| Compound | System | Method | Result | expt. |
|---|---|---|---|---|
| griceite (lithium fluoride) | +1.5% strain along [001], no Poisson relaxation | DFT-PBE | calculated smallest direct gap 8.544 eV | unstrained LiF (rock salt, Fm-3m): band gap = 13.7 eV (mostly low-temperature values) |
| strontium dicarbide-I | - | DFT-r2SCAN | volume 19 Å³/atom | volume = 19.09 Å³/atom (diffraction) |